LDA run on AsP (space group P3m1, No. 156) (remark: doubtful: it relaxed to a cell whose proportions differ from the given one's by over 8%) finished: atomic volume = 20.0 Å³ per atom
HSE06 run on Al₄Ni₂PtIr (space group I4mm, No. 107) (remark: doubtful: it includes the strain energy of another functional's geometry) finished: formation energy from the elements = -0.91 eV atom⁻¹
LDA run on AsSeCl (space group C2/m, No. 12), 2D form, 1-layer slab (remark: doubtful: it includes the strain energy of another functional's geometry) finished: formation energy from the elements = -0.40 eV atom⁻¹
r2SCAN run on Ag₃Y₂Ba(110) (space group P4/mmm, No. 123), film 5.2 angstroms in thickness finished: mean nearest-neighbour distance = 2.975 angstrom, separation of the film's two opposite outermost atomic planes = 3.263 angstrom, minimum nearest-neighbour distance = 2.835 angstrom
r2SCAN run on AlPt₅Si (space group P4/mmm, No. 123), neutral Pt vacancy (12-fold site), calculated in a cell of 28 atoms finished: electronic density of states near the Fermi level (within about 0.4 eV) = 0.369 states/eV per atom
BEEF-vdW run on Cr₆ScGe₆(101̄1) (space group P6/mmm, No. 191), film 11.5 angstroms in thickness (remark: doubtful: it includes the strain energy of another functional's geometry) finished: surface energy per unit area = 1.72 J m⁻²
PET-MAD-S 1.6 (machine-learned potential) run on TiHfAsP(112̄0) (space group P3̄m1, No. 164), film 3.6 angstroms in thickness finished: surface energy per unit area = 1.45 J m⁻²
AM05 run on Al₂GaP₂Sb (space group Cm, No. 8), neutral native Ga interstitial, 54-atom cell, μi = μi(pure element) (remark: doubtful: it includes the strain energy of another functional's geometry) finished: formation enthalpy = 2.24 eV
r2SCAN+rVV10 run on CrTi₂CN₂(010) (space group Immm, No. 71), film 8.3 angstroms in thickness finished: electronic density of states near the Fermi level (within about 0.2 eV) = 0.274 states/eV per atom, spin polarisation near the Fermi level = 17.65 %, highest spin moment of any atom = 2.624 μB
r2SCANh run on ilmenite-type zinc metastannate (space group R3̄, No. 148), Cd on the Sn site, doped with 12.5% cadmium finished: computed max. energy gap near EF = 1.892 eV, computed gap between the highest occupied and lowest unoccupied levels = 1.077 eV, net spin magnetization integrated over the cell = 2 μB, highest spin moment of any atom = 0.260 μB [measured: undoped ZnSnO3 (R-3): optical gap 3.7 eV (at an unstated temperature, by optical absorption)]
r2SCAN run on Al₄Ni₂Co(0001) (space group R3̄m, No. 166), film 6.5 angstroms in thickness finished: surface energy per unit area = 1.81 J m⁻²
HSE06 run on La2YLuO6 (space group R3) finished: a-axis lattice constant = 5.930 angstrom, lattice constant c = 15.52 angstrom
r2SCAN run on manganese aluminum(100) (space group Pmma, No. 51), film 21.3 angstroms in thickness (remark: doubtful) finished: surface energy per unit area = 1.54 J m⁻²
HSE06 run on IrV₅(010) (space group Cmmm, No. 65), film 6.2 angstroms in thickness finished: electronic density of states near the Fermi level (within about 0.2 eV) = 0.856 states/eV per atom
LDA run on InZnPS(112̄0) (space group R3m, No. 160), film 16.0 angstroms in thickness finished: ionization energy = 5.52 eV
rev-vdW-DF2 run on YSi2, (110) film, about 8 Å thick, with Lu for the outermost Y finished: electronic density of states near the Fermi level (within about 0.2 eV) = 0.443 states/eV per atom
PBEsol run on Co₄IrRu₂(112̄0) (space group R3m, No. 160), film 6.5 angstroms in thickness finished: surface energy per unit area = 2.90 J m⁻²
r2SCAN run on Al₃W (space group Pmm2, No. 25), Mn on the W site, 1/8 substitution finished: a-axis lattice constant = 2.759 angstrom, b-axis lattice constant = 4.564 angstrom, lattice constant c = 4.806 angstrom, average nearest-neighbor distance at the 12-coordinate dopant site = 2.773 angstrom, relative change in volume per atom = -0.340 %
rev-vdW-DF2 run on GaZnRh₄Sc₂ (space group P4/mmm, No. 123), neutral Rh antisite on the Sc site (site 1 of 2), calculated in a cell of 32 atoms finished: electronic density of states near the Fermi level (within about 0.4 eV) = 0.431 states/eV per atom
PET-OMAD-S (machine-learned potential) run on Ca₂SrTe₃ (space group P3̄m1, No. 164) (remark: without LO-TO splitting) finished: ω_max(Γ) = 217 1/cm
r2SCAN run on TeSe₅(100) (space group C2, No. 5), film 15.8 angstroms in thickness finished: ionization energy = 5.71 eV
SG4 run on Au₄RuSc₅(101) (space group P4/mmm, No. 123), film 12.9 angstroms in thickness finished: WF = 3.53 eV
PBEsol+D3(BJ) run on strontium selenite(001) (space group P2₁/m, No. 11), film 6.2 angstroms in thickness finished: computed Eg (direct) = 4.589 eV
HSE06 run on MgBe2Zn2S5 (space group R3m) finished: computed max. energy gap near EF = 3.970 eV, computed gap between the highest occupied and lowest unoccupied levels = 3.970 eV